beryllium telluride in F-43m (+1.6% (001) biaxial strain) was studied in PET-MAD-S 1.6 (machine-learned potential), where its energy relative to the unstrained cell equals 3.585 meV/atom and its mean in-plane stress, positive in tension equals 1.507 GPa.
Within LDA, ScInN2 in R3m (remark: doubtful: it includes the strain energy of another functional's geometry) is found to have a formation energy of -1.03 eV/atom.
Within PET-OMat-S (machine-learned potential), CaC2-I in I4/mmm (+1.5% uniaxial strain along [110]) is found to have an energy relative to the unstrained cell of 0.968 meV/atom and a uniaxial stress, positive in tension of 1.191 GPa.
Within PET-OMAD-S (machine-learned potential), fluorite-type strontium chloride (at p = 0.5 GPa) is found to have a volume of 27.1 Å³/atom. Experimentally, SrCl2 (Fm-3m) at ambient pressure has a volume of 28.30 Å³/atom (diffraction).
rutile germania (at p = 4 GPa) was studied in PBEsol, where its volume equals 9.3 Å³/atom. When GeO2 (P42/mnm) at ambient pressure is measured, the volume is 9.26 Å³/atom (diffraction).
Within PW91, AlB2As3 in I-4m2 is found to have an elastic Debye temperature of 524.2 K.
Within PBEsol, rock salt cadmium sulphide in Fm-3m (remark: without LO-TO splitting) is found to have a highest zone-center phonon of 143 cm-1. When CdS (F-43m) is measured, the highest zone-centre phonon is 246 cm⁻¹ (film, 4.1 nm, 100 K, in situ resonant Raman).
Within PBEsol, Ba2Mg4Sb3As in Cm is found to have a mean distance from Sb to its 4 nearest neighbours of 2.878 Å and a mean distance from As to its 4 nearest neighbours of 2.756 Å.
Within PET-OMAD-S (machine-learned potential), Li3Au in Fm-3m is found to have a shear modulus (Hill average) of 12.13 GPa, a Young's modulus (Hill average) of 32.80 GPa, an elastic constant C11 of 40.55 GPa, an elastic constant C12 of 35.14 GPa, an elastic constant C44 of 28.75 GPa and a Poisson's ratio (Hill average) of 0.352.
Within PBEsol, alpha-NbPd3 is found to have an elastic Debye temperature of 391.3 K.
GaBP2 in P3m1 was studied in LDA, where its lowest optical phonon at the zone centre (negative if imaginary) equals 118.8 cm⁻¹.
rhombohedral bismuth (at p = 4 GPa) was studied in PBEsol, where its volume equals 31.8 Å³/atom. In experiments on Bi (R-3m) at ambient pressure, the volume is 34.99 Å³/atom (4 K, diffraction).
Within GW (G0W0@PBEsol), HfNiGe in F-43m is found to have a theoretical smallest direct gap of 1.896 eV.
BaMg2Sb2 in P-3m1 (on the lattice of BaMg2Bi2) was studied in PET-OMAD-S (machine-learned potential), where its shear modulus (Hill average) equals 21.37 GPa, its Young's modulus (Hill average) equals 51.53 GPa, its elastic constant C11 equals 58.35 GPa, its elastic constant C12 equals 14.62 GPa, its elastic constant C13 equals 16.09 GPa and its elastic constant C33 equals 52.41 GPa.
Y3Tl2Zn in P-3m1 was studied in PBEsol, where its formation energy equals -0.42 eV/atom.
Within r²SCAN+D3(BJ), 2H-tin(IV) sulfide (-1% (0001) biaxial strain) is found to have a theoretical smallest direct gap of 2.262 eV. In the lab, unstrained SnS2 (CdI2 type, P-3m1) shows a smallest direct gap of 2.88 eV (single crystal, forbidden direct transitions, optical absorption).
Within PBEsol, Al3NAs2 in I-4m2 is found to have a volume of 17.7 Å³/atom.
B2NP in Cm (+0.75% [010] uniaxial strain) was studied in GFN1-xTB (tight binding), where its volume equals 9.9 Å³/atom.
stishovite (silicon dioxide) (+1% [100] uniaxial strain) was studied in PBEsol, where its bulk modulus equals 287 GPa. When unstrained SiO2 (P42/mnm) is measured, the bulk modulus is 294 GPa (polycrystal, synchrotron X-ray P-V-T).
hcp magnesium metal was studied in PBEsol, where its bulk modulus equals 38 GPa. Experimentally, it has a bulk modulus of 35.4 GPa (isothermal).
Within HSE06@PBE, spinel-type dilithium molybdate is found to have a theoretical smallest direct gap of 5.824 eV.
body-centered cubic metallic lead was studied in EAM (force field), where its volume equals 31.1 Å³/atom. In experiments on Pb (Fm-3m), the volume is 30.33 Å³/atom (diffraction).
cubic boron phosphide was studied in GW (G0W0@PBE), where its theoretical band gap equals 1.99 eV. Measurements on it find a band gap of 2.0 eV (adamantine, 300 K).
Within PBE, titanium mononitride (+3.6% [001] uniaxial strain) is found to have a volume of 9.8 Å³/atom. In the lab, unstrained TiN (Fm-3m) shows a volume of 9.51 Å³/atom (diffraction).
half-Heusler LuPdSb was studied in HSE06, where its theoretical band gap equals 0.43 eV.
lead metatantalate in P-31m was studied in PBEsol, where its static dielectric constant equals 33.4. In experiments on PbTa2O6 (orthorhombic), the static permittivity is 300 (ceramic, 298 K, small-signal, approximate).
Zr2Ag in I4/mmm (+1.5% (001) biaxial strain) was studied in PBEsol, where its lowest optical phonon at the zone centre (negative if imaginary) equals 120.2 cm⁻¹, its resistivity from phonons at 300 K (in the basal plane) equals 29.37 μΩ cm, its resistivity from phonons at 300 K (along c) equals 23.64 μΩ cm, its electron-phonon coupling constant λ equals 0.375 and its electrons' mean free path at 300 K equals 6.630 nm.
AlB2N3 in I-4m2 (+0.5% (100) biaxial strain) was studied in PBEsol+D3(BJ) (remark: doubtful), where its hole mass (harmonic mean over directions) equals 0.798 m_e.
Ti in P6/mmm was studied in r2SCAN, where its volume equals 17.0 Å³/atom. When Ti (P63/mmc) is measured, the volume is 17.64 Å³/atom (diffraction).
Within r2SCAN, bcc barium metal (at p = 3 GPa) (remark: doubtful) is found to have a density of states within about 0.2 eV of the Fermi level of 1.097 states/eV per atom.
ZrO2 in P42/nmc (+2% uniaxial strain along [110]) was studied in PBE, where its theoretical band gap equals 3.88 eV. When unstrained ZrO2 (tetragonal, P42/nmc) is measured, the band gap is 5.8 eV.
zinc blende ZnS in F-43m was studied in PBEsol (remark: without LO-TO splitting), where its highest zone-center phonon equals 277 cm-1. In experiments on ZnS (F-43m), the highest zone-centre phonon is 278 cm⁻¹ (at 16 K, by Raman scattering).